Calculated properties

Rb₂KAmCl₆ (R3̄m) by r2SCAN+rVV10 shifted to the HSE06 gap => n⊥c (λ = 589 nm) 1.56, nc(589 nm) 1.55
SrAg₂Au₃ (Cmcm) by r2SCAN => shortest Ag–Ag distance 2.73 angstrom, Ag–Au nearest-neighbor distance 2.76 angstrom, shortest Au–Au distance 2.77 angstrom, Sr–Au nearest-neighbor distance 3.27 angstrom
Hg₃TeO₆ (Ia3̄) by r2SCAN with spin–orbit coupling => SOC-corrected r2SCAN band gap 1.61 eV
NiZrSnSe₃ (Cmcm), 119Sn Mössbauer parameters by r2SCAN+rVV10 => Sn isomer shift relative to CaSnO₃ or SnO₂ 3.38 mm/s, Mössbauer quadrupole splitting of tin 1.76 mm/s, electric field gradient Vzz at Sn 18.5 ×10²¹ V/m², asymmetry parameter η of the Sn EFG tensor 0.98
AuSn2S (R-3m) by r2SCAN => 5d-projected electron count per Au site in the occupied bands 9.6, barycentre of the filled part of the Au 5d band referenced to the Fermi energy -5.10 eV, 5s-projected electron count per Sn site in the occupied bands 1.8, barycentre of the filled part of the Sn 5s band referenced to the Fermi energy -6.76 eV, 5p-projected electron count per Sn site in the occupied bands 2.1, barycentre of the filled part of the Sn 5p band referenced to the Fermi energy -4.05 eV
AuIn₆Bi₂ (P2/m) by r2SCAN+rVV10 => total DOS at the Fermi energy calculated with SOC 0.38 per eV per atom
KRu(PO4)2 (P-1) by r2SCAN => theoretical lowest direct bandgap 1.04 eV
KNa₃Au₂Sb₂ (Pm) by r2SCAN+rVV10 shifted to the HSE06 gap => index of refraction along b at a wavelength of 589 nm 2.92, refractive index n at 34° from [100] (λ = 589 nm) 3.10, refractive index n for 589 nm light polarised at 47° to the c axis 5.45
Y₄RhS₃ (Cmmm) by r2SCAN => CIELAB lightness L* 65, a* value -8, colour coordinate b* -3, chroma in the CIE L*a*b* colour space 9
Mg₃Ag₂Ga₂ (Immm) by r2SCAN => interband imaginary permittivity ε″ at 0.5 eV 75, interband imaginary permittivity ε″ at 0.75 eV 43, interband imaginary permittivity ε″ at 1 eV 45, interband imaginary permittivity ε″ at 1.25 eV 44, interband imaginary permittivity ε″ at 1.5 eV 33, interband imaginary permittivity ε″ at 2 eV 29
CdSe (Fm3̄m) by r2SCAN => shear modulus 34.2 GPa, Young's modulus E 88.2 GPa, transverse contraction ratio 0.29, mass density 6.92 g/cm3, bulk modulus under hydrostatic loading 70.2 GPa, universal anisotropy index A^U 0.04; vs lab value: bulk modulus = 74 GPa (6-coordinate, high-pressure phase); CdSe (P63mc): shear modulus = 15.3 GPa, Young's modulus = 42 GPa, Poisson's ratio = 0.37, density = 5.74 g/cm³ (300 K)
Y₂MoO₄(SeO₃)₂ (P1̄) by HSE06 => theoretical band-gap energy 4.42 eV
YGaGe (Cc) by r2SCAN => optical reflectivity R at 450 nm 47 %, optical reflectivity R at 550 nm 49 %, optical reflectivity R at 633 nm 53 %, optical reflectivity R at 650 nm 53 %
BaCa₂GeBr₈ (P2/m) by HSE06 => theoretical lowest direct bandgap 3.99 eV, theoretical Eg (with SOC) 3.95 eV
Ni₂PtAl (I4̄m2) by r2SCAN => net magnetization 0.24 μ_B/atom
Mg₃₀MnVO₃₂ (P4/mmm) by r2SCAN+U => average partial charge on magnesium by Bader partitioning 1.74 e, average partial charge on manganese by Bader partitioning 1.46 e, average partial charge on vanadium by Bader partitioning 1.45 e, average partial charge on oxygen by Bader partitioning -1.73 e
Ag3In3Ga8 (Immm) by r2SCAN => interband imaginary permittivity ε″ at 0.5 eV 172, interband imaginary permittivity ε″ at 0.75 eV 122, interband imaginary permittivity ε″ at 1 eV 81, interband imaginary permittivity ε″ at 1.25 eV 62, interband imaginary permittivity ε″ at 1.5 eV 51, interband imaginary permittivity ε″ at 2 eV 28
Zr₃V₂Ga₆ (Pmmn) by r2SCAN => average partial charge on zirconium by Bader partitioning 1.33 e, average partial charge on vanadium by Bader partitioning 0.56 e, average partial charge on gallium by Bader partitioning -0.85 e
YNbRh₂Bi₂ (Pmn2₁) by r2SCAN => band-gap shift per unit pressure 1.1 meV/GPa, theoretical derivative of the band gap with respect to ln V -0.13 eV, theoretical hydrostatic deformation potential of the lowest direct gap (dE/d ln V) -1.22 eV, bulk modulus under hydrostatic loading 117 GPa
Rh₄Zn₂GaGe (P4/mmm) by r2SCAN => bulk modulus K 212 GPa
LaAg2BiO2S2 (P4mm) by HSE06 => theoretical lowest direct bandgap 1.65 eV, theoretical Eg (with SOC) 1.34 eV, theoretical spin-orbit-corrected direct band-gap energy 1.44 eV
Cu₄O(PO₄)₂ (P1̄) by r2SCAN => bulk modulus K 84 GPa
KCeZnSe3 (Cmcm) by r2SCAN+rVV10 => theoretical band-gap energy 1.05 eV
C9H24Ga2N2 (P2/c) by r2SCAN+rVV10 => electron effective mass m* 0.72 m_0
ErPdSb (F-43m) by HSE06 (remark: 4f levels left out) => theoretical band-gap energy 0.42 eV; vs lab value: band gap = 0.28 eV (polycrystal, Arrhenius slope of high-temperature resistivity)
La₂Pt₆GeB (I4mm) by r2SCAN => 4s-projected electron count per Ge site in the occupied bands 1.3, barycentre of the filled part of the Ge 4s band referenced to the Fermi energy -10.24 eV, 4p-projected electron count per Ge site in the occupied bands 2.8, barycentre of the filled part of the Ge 4p band referenced to the Fermi energy -4.62 eV, 2p-projected electron count per B site in the occupied bands 2.4, barycentre of the filled part of the B 2p band referenced to the Fermi energy -4.74 eV
C16H17AlBrNS (P-1) by r2SCAN+rVV10 => magnitude of the Al quadrupole coupling constant 24.4 MHz, position of the highest-frequency peak in the aluminum NQR spectrum 7.30 MHz, electric field gradient Vzz at S 16.5 ×10²¹ V/m², asymmetry parameter η of the S EFG tensor 0.65, magnitude of the S quadrupole coupling constant 27.7 MHz, position of the highest-frequency peak in the sulfur NQR spectrum 14.8 MHz
LaRu2RhB2 (Cmmm) by r2SCAN => 5d-projected electron count per La site in the occupied bands 2.1, barycentre of the filled part of the La 5d band referenced to the Fermi energy -2.75 eV, 4f-projected electron count per La site in the occupied bands 0.3, barycentre of the filled part of the La 4f band referenced to the Fermi energy -1.61 eV, 4d-projected electron count per Ru site in the occupied bands 7.2, barycentre of the filled part of the Ru 4d band referenced to the Fermi energy -2.43 eV
C₉H₅BrO₂ (P2₁) by r2SCAN+rVV10 => 4p-projected electron count per Br site in the occupied bands 5.0, centroid of the occupied Br 4p PDOS (E_VBM = 0) -2.42 eV
YRu6As4 (P-6m2) by r2SCAN => volume-normalized absorption cross section of a small nanosphere in water (400–700 nm) 11 μm²/μm³, volume-normalized absorption cross section of a small nanosphere in water (700–1350 nm) 4.4 μm²/μm³
CsTlPdBr₄ (Pmmm) by r2SCAN+rVV10 => energy separation ΔE to the next valence band 0.05 eV
C₁₈H₅₄B₂P₂Si₄ (P1̄) by r2SCAN+rVV10 => C–H nearest-neighbor distance 1.09 angstrom, B–H nearest-neighbor distance 1.21 angstrom, C–P nearest-neighbor distance 1.81 angstrom, Si–C nearest-neighbor distance 1.87 angstrom